First-principles data

1. Ge4SSe2Te [Pm], +4.5% uniaxial strain along [001]: GW (G0W0@PBE) calculated min. direct gap 0.827 eV
2. orthorhombic Ca<sub>2</sub>Cs<sub>2</sub>Cl<sub>3</sub>Br<sub>3</sub> [#25]: PET-MAD-S 1.6+D3(BJ) (machine-learned potential) heat of formation -2.56 eV per atom
3. rhombohedral Ni<sub>4</sub>MgS<sub>6</sub> [#148], -1% uniaxial strain along [0001]: r2SCAN meta-GGA strain averaged over the two transverse directions 0.329 %
4. trigonal MoPdTe<sub>4</sub> [#164], on the lattice of PtMoTe4: LDA (VWN) density of electronic states g(E) within roughly 0.2 eV on either side of the Fermi level 0.642 states/eV per atom
5. tetragonal CoMnLa<sub>2</sub>Si<sub>2</sub> [#115]: DFT (PBE) net magnetization 0.15 Bohr magnetons per atom
6. 1T-TiSe<sub>2</sub>: DFT-LDA density of electronic states g(E) within roughly 0.2 eV on either side of the Fermi level 0.322 states/eV per atom, mean carrier speed at the Fermi energy 4.530 10⁵ m/s, G<sub>VRH</sub> 33.30 GPa, VRH-averaged elastic modulus E 82.41 GPa, single-crystal elastic constant C11 132.5 GPa, single-crystal elastic constant C12 31.59 GPa; vs experiment: C11 = 120 GPa, C12 = 42 GPa
7. monoclinic MnCdTe<sub>2</sub> [#8]: CHGNet 0.3.0 (machine-learned potential) volume per atom 34.2 Å³/atom
8. cubic TaBiBa<sub>2</sub>O<sub>6</sub>: DFT (PBE) density ρ 7.720 g cm⁻³, nearest-neighbor distance averaged over all atoms 2.252 angstrom, a-axis lattice constant 8.682 angstrom, d<sub>min</sub>(Bi–any atom) 2.336 angstrom
9. InGa2AlSb4 [R3m]: PBE0+D3(BJ) calculated min. direct gap 0.950 eV
10. BaSrRu2O6 [P4/mmm], -1% biaxial strain in the (100) plane: MACE-MPA-0 (machine-learned potential) volume per atom 12.9 Å³/atom
11. monoclinic GeCO<sub>4</sub> [#5]: DFT (PBE) density ρ 2.842 g cm⁻³, nearest-neighbor distance averaged over all atoms 1.471 angstrom, a-axis lattice constant 9.139 angstrom, b 5.424 angstrom, unit-cell edge length c 7.022 angstrom, lattice angle β of the conventional cell 93.68 degrees
12. orthorhombic Sn<sub>8</sub>AuSb [#21], +1.5% biaxial strain in the (001) plane: r2SCAN+rVV10 calculated electronic band gap 0.00 eV
13. rhombohedral SnAl<sub>2</sub>SrO<sub>6</sub> [#155]: MACE-MPA-0 (machine-learned potential) heat of formation -2.54 eV per atom
14. orthorhombic Ni<sub>3</sub>Fe<sub>2</sub>Mn [#51]: MEAM (force field) (remark: without LO-TO splitting) highest-frequency Γ mode without LO–TO splitting 279 cm^-1
15. tetragonal SnCuO<sub>2</sub> [#99]: LDA+U density of electronic states g(E) within roughly 0.2 eV on either side of the Fermi level 0.434 states/eV per atom, mean carrier speed at the Fermi energy 3.234 10⁵ m/s
16. cubic Laves phase Pd<sub>2</sub>Ca, at 1.5 GPa: DFT (PBE) lowest zone-center optical phonon frequency (negative if imaginary) 64.82 cm^-1
17. tetragonal PtRu [#123], -1.6% biaxial strain in the (001) plane: r2SCAN meta-GGA relative change in the (001) interplanar spacing 1.730 %
18. Sc2BiAlO6 [R3], +2% uniaxial strain along [0001]: DFT (PBEsol) strain averaged over the two transverse directions -0.520 %
19. In2SbAs [P3m1]: PET-OMat-S (machine-learned potential) (remark: without LO-TO splitting) highest-frequency Γ mode without LO–TO splitting 188 cm^-1
20. wurtzite InAs: DFT-LDA density ρ 5.736 g cm⁻³, nearest-neighbor distance averaged over all atoms 2.611 angstrom, a-axis lattice constant 4.257 angstrom, unit-cell edge length c 7.000 angstrom, average As-site bond length (4 nearest neighbors) 2.613 angstrom; vs experiment: a = 4.274 Å (wurtzite); InAs (cubic -43m, F-43m): density = 5672 kg/m³, or 5.672 g/cm³
21. VF2 [P42/mnm], +1% biaxial strain in the (001) plane, other dimensions held: TPSS largest on-site spin moment 2.683 μB
22. trigonal LaZnKH<sub>6</sub> [#156], +3% shear strain between [0001] and [1-100]: PBE0@PBE calculated min. direct gap 3.798 eV
23. rhombohedral GaInO<sub>3</sub> [#155]: r2SCAN meta-GGA calculated min. direct gap 2.535 eV; vs experiment: GaInO3 (β-Ga2O3 type, C2/m): band gap = 3.3 eV (approximate)
24. Li3YV4O12 [P1]: r2SCAN meta-GGA net magnetization 0.10 Bohr magnetons per atom
25. trigonal ordered CrSe<sub>0.5</sub>Te<sub>0.5</sub> [#164]: PET-OMat-S (machine-learned potential) G<sub>VRH</sub> 20.10 GPa, VRH-averaged elastic modulus E 54.09 GPa, single-crystal elastic constant C11 89.22 GPa, single-crystal elastic constant C12 51.93 GPa, single-crystal elastic constant C13 40.14 GPa, single-crystal elastic constant C33 84.60 GPa
26. rhombohedral ZrSi<sub>4</sub>CGe<sub>4</sub> [#160], at 3 GPa: vdW-DF2 density of electronic states g(E) within roughly 0.2 eV on either side of the Fermi level 0.503 states/eV per atom
27. ordered Sn<sub>0.5</sub>Ge<sub>0.5</sub>Se<sub>2</sub>, two-dimensional structure: MACE-MPA-0 (machine-learned potential) heat of formation -0.23 eV per atom
28. PbCaFe2O6 [P4/mmm]: SevenNet-l3i5 (machine-learned potential) volume per atom 11.7 Å³/atom
29. monoclinic ordered Ga<sub>1.5</sub>Al<sub>0.5</sub>O<sub>3</sub> [#8], at 2 GPa: SCAN calculated electronic band gap 3.15 eV; vs experiment: Ga1.5Al0.5O3 (alloy, monoclinic beta, C2/m): band gap = 5.15 eV (film, XPS energy loss onset)
30. In2GaAlS6 [Cm, No. 8]: SevenNet-0 (machine-learned potential) (remark: without LO-TO splitting) highest-frequency Γ mode without LO–TO splitting 383 cm^-1
31. orthorhombic AlTa [#65]: PET-OMAD-S (machine-learned potential) (remark: doubtful: it relaxed to a cell whose proportions differ from the given one's by over 8%; without LO-TO splitting) highest-frequency Γ mode without LO–TO splitting 310 cm^-1
32. Hf3CN [R3m]: PET-OMAD-S (machine-learned potential) lowest zone-center optical phonon frequency (negative if imaginary) 86.70 cm^-1